First-principles data

According to SOGGA11, a neutral Ni-on-Y antisite (site 1 of 2) in YNiP (P63/mmc) (36-atom cell, from the pure elements) (remark: doubtful: it includes the strain energy of another functional's geometry) has an energy of formation of 3.8 eV.

At the GGA-PBEsol level, Sc$_2$Rh$_4$Pt$_2$B (I4/mmm) shows a formation energy per atom of -0.9 eV atom⁻¹.

At the B1WC level, CdAl$_4$As$_4$Se (Cm) shows a calculated band-gap energy of 2.3 eV.

According to DFT-LDA, a 2D sheet of antimony phosphide (R3m) (1L) has a calculated band-gap energy of 1.7 eV.

At the r2SCAN meta-GGA level, RhAl$_3$ (Cmcm) shows a calculated band-gap energy of 0.0 eV.

At the SCAN+rVV10 level, the (110) surface of PdNi3B2 (Fmm2) (7.5 Å film) shows a vacuum work function of 5.0 eV.

According to PET-OMat-S (machine-learned potential), UCu$_2$As$_2$ (P$\bar{3}$m1) has a cell volume per atom of 19 Å3/atom.

According to GGA-PBEsol, the (001) face of Sr$_2$O$_5$I (C2) (film thickness 16.9 Å) has a density of electronic states g(E) within roughly 0.2 eV on either side of the Fermi level of 0.430 states/eV per atom.

According to GGA-PBEsol, a neutral nitrogen monovacancy (VN) in BaLaNO (Pmc2$_1$) (32-atom simulation cell, with respect to the elemental phases) has an energy of formation of 2.6 eV.

At the PET-OMat-S (machine-learned potential) level, PdPt5CoAl2 (Fmm2) shows a polycrystalline shear wave velocity of 2.022 km/s and a Debye temperature from elastic constants of 277.3 K.

According to r2SCAN meta-GGA, the (100) surface of Pb3Sn2SSe4 (I4/mmm) (4.2 Å film) has an ionization energy of 4.9 eV.

At the HSE06 hybrid DFT level, the (0001) face of Zn$_2$Al$_3$ (P$\bar{3}$m1) (film thickness 11.5 Å) shows a calculated band-gap energy of 0.0 eV.

At the HSEsol+SOC level, Ca$_2$LaYIr$_2$Zn$_2$ (C2) (remark: doubtful: it includes the strain energy of another functional's geometry) shows a formation energy referenced to the Amm2 phases of CaLaIrZn and CaYIrZn of 0.541 meV per atom.

According to N12, Zr3NiO (Cmcm) has a density of electronic states g(E) within roughly 0.4 eV on either side of the Fermi level of 0.684 states/eV per atom.

According to OFR2, In$_3$BiSSeTe$_4$ (Cm) (remark: doubtful: it includes the strain energy of another functional's geometry) has a formation energy referenced to the Cm phases of In$_4$SSeTe$_4$ and Bi$_4$SSeTe$_4$ of -0.654 meV per atom.

According to r2SCAN meta-GGA, Sb substituting for S (site 1 of 3) in Cd2Zn4S3Se3 (P3m1) (1 in 12) has a ΔE$_{sub}$ of 2.6 eV.

At the r²SCAN+D3(BJ) level, a neutral tellurium-on-titanium antisite (TeTi) in titanium ditelluride (R$\bar{3}$m) (36-atom simulation cell) shows a mean radial shift ⟨Δr⟩ of the defect's first neighbours (negative if inward) of 0.164 Å and a maximum atomic displacement in the host lattice of 0.188 Å.

At the r2SCAN meta-GGA level, the (110) face of TiAuAl (F$\bar{4}$3m) (film thickness 12.8 Å) shows an average nearest-neighbor distance of 2.584 Å, a slab thickness between the outermost nuclei of 10.70 Å and a separation of the closest pair of atoms of 2.526 Å.

At the r2SCAN meta-GGA level, the (11$\bar{2}$0) face of BeCd$_3$S$_2$Te$_2$ (R3m) (film thickness 6.3 Å) shows an ionization energy of 5.8 eV.

According to r2SCAN meta-GGA, Ta$_3$Nb$_3$W$_4$Mo$_4$ (Cmmm) has a mean Nb–neighbor distance (8 nearest neighbors) of 2.805 Å.

According to PET-OMat-S+D3(BJ) (machine-learned potential), a 2D sheet of BaSeS (Cmcm) (1L) has a cleaving energy of 0.5 J m⁻².

At the HSE06 hybrid DFT level, a neutral zirconium-on-silicon antisite (ZrSi) (14-fold site) in ZrTiGeSi$_3$ (C222$_1$) (36-atom simulation cell, with respect to the elemental phases) (remark: doubtful: it includes the strain energy of another functional's geometry) shows an energy of formation of 0.9 eV.

At the Stillinger-Weber (force field) level, Cd4ZnSTe4 (Imm2) shows a cell volume per atom of 31 Å3/atom.

According to TM, MgAl2S4 (I-42m) has a calculated band-gap energy of 3.0 eV. Measurements on MgAl2S4 (Pnma) find an optical gap of 4.33 eV (at 13 K, by optical absorption, on a single crystal).

At the HSE06 hybrid DFT level, an yttrium substitutional on strontium (YSr) in SrMg$_2$Bi$_2$ (P$\bar{1}$) (substituted fraction x = 1/5) (remark: doubtful: it includes the strain energy of another functional's geometry) shows a ΔE$_{sub}$ of 1.6 eV.

At the GGA-PBEsol level, the (010) face of SrCa$_5$S$_6$ (C2/m) (film thickness 18.1 Å) shows an EA of 2.7 eV.

According to r2SCAN meta-GGA, a (11$\bar{2}$0) surface slab of Sc$_2$Ag$_2$C (~10 Å thick, indexed on the ordered crystal's axes, outermost Sc replaced by Mg) has a calculated band-gap energy of 0.0 eV.

At the HSE06 hybrid DFT level, the (10$\bar{1}$0) face of ZrTa$_2$ (P6$_3$/mmc) (film thickness 4.8 Å) shows a density of electronic states g(E) within roughly 0.2 eV on either side of the Fermi level of 0.887 states/eV per atom.

At the GGA-PBEsol level, the (10$\bar{1}$0) face of Hf$_2$PdP$_2$ (P6$_3$/mmc) (film thickness 13.5 Å) shows an E$_{surf}$ of 2.1 J m⁻².

According to GGA-PBEsol, Al3PAs2 (I-4m2) has a 50th-percentile optical transition energy of 4.325 eV.

At the PBEsol+DMFT level, a ruthenium substitutional on magnesium (RuMg) in magnesium acetylide (P4$_2$/mnm) (with 25% ruthenium) shows a largest paramagnetic-state d-shell local moment at long times of 0.550 μ_B and a maximum instantaneous local moment of a d shell of 1.511 μ_B.

According to MACE-MPA-0 (machine-learned potential), La$_2$Yb$_2$Se$_5$S (Cm) (remark: doubtful: it relaxed to a cell whose proportions differ from the given one's by over 8%) has a formation energy per atom of -1.8 eV atom⁻¹.